Bi₄O₇(110) (space group P1̄) by r2SCAN+rVV10 => semilocal electron affinity 3.40 eV, semilocal ionisation energy 4.90 eV
ZrRuB (space group Pmma) by r2SCAN meta-GGA => volume 13.3 Å³/atom
Y15ThO24 (space group R-3) by r2SCAN meta-GGA (remark: the magnetic order is undecided) => largest atomic moment 0.05 μB, magnetisation 0.02 T
SrZnSb₂ (space group Pnma) by r2SCAN+rVV10 => net magnetic moment 0.00 μB/atom
MgHfB₄ (space group P6/mmm) by r2SCAN meta-GGA => volume 9.8 Å³/atom
orthorhombic perovskite ScVO₃ by r2SCAN+U => density 4.62 g/cm³, energy above competing phases 35 meV/atom
GaAlSb₂ (space group I4̄2d) by DD-r2SCANH with spin-orbit coupling => excess of the least direct gap over the band gap by DD-r2SCANH 0.19 eV
Hg₂SiTe₄ (space group I4̄) by r2SCAN+rVV10 => shear modulus 17 GPa, Young's modulus 44 GPa
Ba₃Sr₃Sc₂Ir₂O₁₂ (space group R32) by r2SCAN meta-GGA => density 6.91 g/cm³, energy above competing phases 32 meV/atom, cohesive energy 5.80 eV/atom
Co₂Al₂Ge(112̄0) (space group P3̄m1), no spin by r2SCAN meta-GGA => work function 4.79 eV
TlAlO₂(011̄5) (space group R3̄m) by r2SCAN meta-GGA => surface energy 0.39 J/m2
BeZnSi₂As₄ (space group I4̄2m) by r2SCAN meta-GGA => shear modulus 56 GPa, Young's modulus 137 GPa
IrTa₈Si₁₆N₃₂ (space group Amm2) by r2SCAN meta-GGA => density 6.56 g/cm³, energy above competing phases 207 meV/atom, cohesive energy 6.31 eV/atom
VAl (space group P4/mmm) by r2SCAN meta-GGA => formation energy -0.30 eV/atom
CuBe₃AlO₅ (space group R3̄m) by r2SCAN+U => shear modulus 120 GPa, Young's modulus 303 GPa
Ga₂SbP (space group I4̄2d) by HSE06 hybrid DFT => formation energy -0.35 eV/atom
GdLu2H3O3 (space group Imm2) by PBEsol ΔSCF, scaled to measurement => estimated energy of Ce³⁺'s lowest 4f-5d absorption 2.41 eV
CsSc₄Fe₂Te₂ (space group P4/mmm) by r2SCAN meta-GGA (remark: the magnetic order is undecided) => largest atomic moment 2.28 μB, magnetisation 0.05 T, size of the spin polarisation at Fermi level 9 %, lead of parallel spins over the best other order 0.0 meV per magnetic atom
Ca₃Gd₁₀Zr₃S₂₄ (space group P2/m) by r2SCAN meta-GGA => formation energy -2.12 eV/atom
Mg₂SnSe₄ (space group Cmmm) by r2SCAN+rVV10 => volume 23.3 Å³/atom
rubidium metatitanate (Rb₂TiO₃) (space group Cmce), Hᵢ by r2SCAN, against HSE06's band edges => defect's donor level, below the conduction-band bottom 1.67 eV, defect's acceptor level, above the valence-band top 3.95 eV, defect's deepest level, from the nearer band edge 1.67 eV, formation energy of interstitial H⁺ at the valence-band top, from H2 gas -1.97 eV
MgCr₃N₄ (space group Pm3̄m) by r2SCAN meta-GGA => bulk modulus 251 GPa
Pd₄Ag₄Au (space group I4/mmm) by r2SCAN meta-GGA => volume 16.1 Å³/atom
K2Sc12Ge3PS11 (space group Ama2) by r2SCAN meta-GGA => surface energy of the lowest termination of the easiest face 0.35 J/m², work function of the lowest termination of the easiest face 0.80 eV
Au₅Al₁₂Si (space group C2/m) by r2SCAN meta-GGA => density 6.86 g/cm³, energy above competing phases -3 meV/atom, cohesive energy 4.01 eV/atom, states at Fermi level 0.19 per eV per atom
ScTiN₂ (space group Fd3̄m) by r2SCAN meta-GGA => volume 10.3 Å³/atom
CuPd(HCO₃)(NO₃)₃(101̄) (space group P2₁) by r2SCAN+U+rVV10 (remark: perhaps lowered by a distortion) => surface energy 0.38 J/m2
Zr₂GeSiSe₂ (space group P4̄m2), temperature: 1200 by PET-MAD corrected by r2SCAN, by classical dynamics at 300 K => linear thermal expansion at 300 K in dynamics under a potential corrected by DFT 10.9 10⁻⁶/K
CsInF₃ (space group Fm3̄m) by r2SCAN meta-GGA => density 4.89 g/cm³, energy above competing phases 43 meV/atom, cohesive energy 3.87 eV/atom
Cs2NaSbCl6 double perovskite (space group Fm-3m) by r2SCAN+rVV10 => formation energy -1.86 eV/atom
GaTaO₃ (space group R3m) by HSE06 hybrid DFT => theoretical least direct gap 2.36 eV, density 7.77 g/cm³, energy above competing phases 227 meV/atom
cobalt monogermanide (CoGe) (space group P6̄2m) by r2SCAN meta-GGA => bulk modulus 176 GPa